Calculated properties

When SrSiSb (R3, rhombohedral) (P = 1.5 GPa) is calculated with DFT-PBEsol, the a-axis lattice constant is 10.18 Å, the lattice parameter c is 11.29 Å, the density is 4.677 g/cm³, the average nearest-neighbour interatomic distance is 2.737 Å, the d_min(Sr–first shell) is 3.077 Å and the d_max from Sr to its first coordination shell is 3.715 Å.
When MnFePtNi (P4mm) is calculated with MACE-MPA-0 (machine-learned potential), the bulk modulus is 178 GPa.
When PbSe (Fm-3m, cubic) (lattice fixed to that of PbS) is calculated with optB88-vdW, the Hill-averaged shear modulus GH is 33.65 GPa, the isotropic Young's modulus in the Voigt–Reuss–Hill (VRH) scheme is 88.06 GPa, the elastic tensor component C11 is 193.8 GPa, the elastic tensor component C12 is 18.10 GPa and the elastic tensor component C44 is 15.37 GPa. Experimentally, unstrained PbSe (Fm-3m) has a Young's modulus of 64.3 GPa (polycrystal, resonant ultrasound spectroscopy), a C12 of 19.3 GPa (300 K) and a C44 of 15.9 GPa (300 K). Experimentally, unstrained PbSe (clausthalite, Fm-3m) has a shear modulus of 25.9 GPa. Experimentally, unstrained PbSe (rock salt, Fm-3m) has a C11 of 123.7 GPa (298 K).
When FePtNi6 (P4/mmm, tetragonal) is calculated with EAM (force field), the elastic tensor component C44 is 116.4 GPa, the ν_VRH is 0.331, the longitudinal sound velocity vl (polycrystalline) is 5.006 km/s, the polycrystalline transverse sound velocity is 2.519 km/s and the Debye temperature (elastic) is 376.0 K.
We ran DFT-PBEsol on TiGeSiO6 (P2, monoclinic) ((001) plane strained biaxially by -3%, remaining dimensions unchanged) (remark: doubtful) and found that its mh* (harmonic average over directions) is 2.537 m0.
We ran DFT-PBEsol on ordered In0.875Al0.125As0.375Sb0.625 (P3m1, trigonal) and found that its average volume per atom is 31.5 Å³/atom.
We ran DFT-PBEsol on Sb2CuSn (Fm-3m, cubic) and found that its computed E_gap is 0.00 eV.
We ran DFT-PBEsol on TiCuAs (P63/mmc, hexagonal) and found that its density of electronic states g(E) within roughly 0.2 eV on either side of the Fermi level is 0.457 states/eV per atom.
When InAuS3 (C2/c, monoclinic) (biaxial ε∥ = -1.2%, (100) plane) is calculated with PET-OMAD-S (machine-learned potential), the elastic strain energy is 1.240 meV atom⁻¹ and the mean in-plane stress (negative in compression) is -0.773 GPa.
When SrAgSeCl (P4/nmm, tetragonal) is calculated with DFT-PBEsol, the me* is 0.21 m0.
When a sheet of In3AlGa2Se6 is calculated with DFT-PBEsol, the computed smallest valence-to-conduction band gap at the same k-point is 1.689 eV.
When ordered Ga0.75Al0.25P0.75As0.25 (Cm, monoclinic) (biaxial ε∥ = -1.5%, (010) plane) is calculated with MACE-MPA-0 (machine-learned potential), the average volume per atom is 21.1 Å³/atom.
We ran DFT-PBE on rock-salt AgCl (Fm-3m) (+3% biaxial strain in the (110) plane) and found that its elastic strain energy is 3.457 meV atom⁻¹ and its mean in-plane stress (negative in compression) is 1.010 GPa.
We ran PW91 on Mn2ReCSn (P4/mmm, tetragonal) (biaxial ε∥ = -0.5%, (001) plane) and found that its total magnetic moment per atom is 0.56 μB/atom.
We ran PET-OMat-S (machine-learned potential) on alpha-Si3N4 (P31c) (+1% biaxial strain in the (0001) plane) and found that its average volume per atom is 10.8 Å³/atom. As measured, unstrained Si3N4 (P31c) has a volume of 10.49 Å³/atom (diffraction).
When Hf3VWC5 (R3m, rhombohedral) is calculated with DFT-PBEsol, the density of electronic states g(E) within roughly 0.2 eV on either side of the Fermi level is 0.328 states/eV per atom.
When Sr2HfCrO6 (P4/mmm, tetragonal) is calculated with PET-OMat-S (machine-learned potential), the Hill-averaged shear modulus GH is 92.46 GPa, the isotropic Young's modulus in the Voigt–Reuss–Hill (VRH) scheme is 231.9 GPa, the elastic tensor component C11 is 272.1 GPa, the elastic tensor component C12 is 111.6 GPa, the elastic tensor component C13 is 78.78 GPa and the elastic tensor component C33 is 334.1 GPa.
When Mo3Sb7 (Im-3m) (at 2 GPa) is calculated with PW91 (remark: doubtful), the density of electronic states g(E) within roughly 0.4 eV on either side of the Fermi level is 0.721 states/eV per atom.
We ran MACE-MPA-0 (machine-learned potential) on MnCoNiGe (F-43m, cubic) and found that its E_form is -0.23 eV per atom.
When MnFePt2 (Pmmm) is calculated with DFT (r2SCAN) (remark: doubtful: it includes the strain energy of another functional's geometry), the E_form is -0.52 eV per atom.
We ran hybrid DFT (HSE06) on LiAlC (P63/mmc) and found that its computed smallest valence-to-conduction band gap at the same k-point is 2.894 eV.
We ran DFT-PBE on Y2BiSbO7 (Imma, orthorhombic) ([001]–[010] shear strain: +1.8%) and found that its elastic strain energy is 1.283 meV atom⁻¹ and its shear stress σs is 1.585 GPa.
When ordered Sn0.2Ge0.1Si0.7 (Cm, monoclinic) is calculated with DFT-PBE, the me* is 0.26 m0.
We ran DFT-PBE on TaW (Cmmm, orthorhombic) and found that its average volume per atom is 17.1 Å³/atom.